Computed values

CuGaCsAs2 in P-4m2 by DFT (LDA) (remark: doubtful) => density of states within about 0.2 eV of the Fermi energy 0.218 states/eV per atom
InAgNi2Sb in P3m1 by DFT-PBEsol => volume 16.7 Å³ per atom
GaYN2 in P3m1 by rSCAN => effective mass of electrons 0.15 m_e
Ni2PdPt in I4/mmm by DFT (LDA) => net magnetic moment μ 0.52 μB per atom
BaFCl in F-43m, at a pressure of 4 GPa by DFT (LDA) => elastic tensor component C11 84.38 GPa, elastic tensor component C12 54.25 GPa, elastic tensor component C44 -12.24 GPa
InGa3As4 in Cm by DFT-PBEsol (remark: doubtful) => Voigt–Reuss–Hill shear modulus 35.67 GPa, Young's modulus (Voigt–Reuss–Hill average) 89.88 GPa, isotropic Poisson ratio (VRH) 0.260, empirically estimated Vickers hardness 5.386 GPa, aggregate compressional wave velocity V_P 4.514 km s⁻¹, isotropic aggregate V_S 2.571 km s⁻¹
Ga2IrLi in Fm-3m by DFT-PBE => volume 14.3 Å³ per atom [lab value: volume = 13.53 Å³/atom (diffraction)]
B1 KCl by DFT-PBEsol => ε_s 5.2 [lab value: static permittivity = 4.75 (298 K)]
ZrCu in Cm by revPBE => volume 17.9 Å³ per atom
Al3InC3 in P-6m2, +0.75% [1-100] uniaxial strain by DFT-PBEsol => volume 13.6 Å³ per atom
Mn2Lu3O7 in I4/mmm by PBE+U => maximum local spin moment 4.190 Bohr magnetons
SnPbO3 in Pm-3m, at a pressure of 5 GPa by DFT-r2SCAN => volume 13.1 Å³ per atom [lab value: SnPbO3 (Fd-3m) at ambient pressure: volume = 15.39 Å³/atom (diffraction)]
LaLiP2O7 in I-4m2 by PET-OMAD-S (machine-learned potential) (remark: doubtful: it relaxed to a cell whose proportions differ from the given one's by over 8%) => volume 10.9 Å³ per atom
NbTiLaRbO6 in F-43m by DFT-r2SCAN => density of states within about 0.2 eV of the Fermi energy 0.215 states/eV per atom
ZrWSi2 in Pmc21 by DFT-PBE => volume 15.9 Å³ per atom
Zn4Mg3S2Se5 in R3m by PET-OMAD-S (machine-learned potential) => volume 22.9 Å³ per atom
CdGa2GeN4 in I-4, -0.75% biaxial strain in the (001) plane by WC => effective mass of electrons 0.13 m_e
Al7N2P3As2 in Imm2, +3% [001] uniaxial strain, lateral dimensions fixed by DFT-PBEsol (remark: doubtful: the gap is so narrow that the bands may be crossed or inverted) => calculated electronic band gap 0.10 eV
BaCaHf2O6 in P4/mmm by MACE-MPA-0 (machine-learned potential) => volume 14.3 Å³ per atom
TiTa3Mo4 in Cmm2 by PET-OMat-S (machine-learned potential) => volume 16.8 Å³ per atom
A-type Y2O3, +2% biaxial (10-10) strain at constant perpendicular cell length by CHGNet 0.3.0 (machine-learned potential) => strain energy 9.184 meV/atom, direction-averaged in-plane stress σ_ip (positive for tension) 5.148 GPa
Zn4CdS5 in R3m, +2% [0001] uniaxial strain by DFT-PBEsol => cell parameter a 3.821 angstrom, c 48.53 angstrom, mass density 4.337 g/cc, mean distance to the closest neighbouring atom 2.351 angstrom, d_min(Zn–first shell) 2.329 angstrom, distance from Zn to its farthest first-shell neighbor 2.345 angstrom
CoRu5 in P-6m2, lattice fixed to that of Ru5Ir by DFT (LDA) => net magnetic moment μ 0.18 μB per atom
WNbGe2Si2 in P4mm by SCAN => density of states within about 0.2 eV of the Fermi energy 0.245 states/eV per atom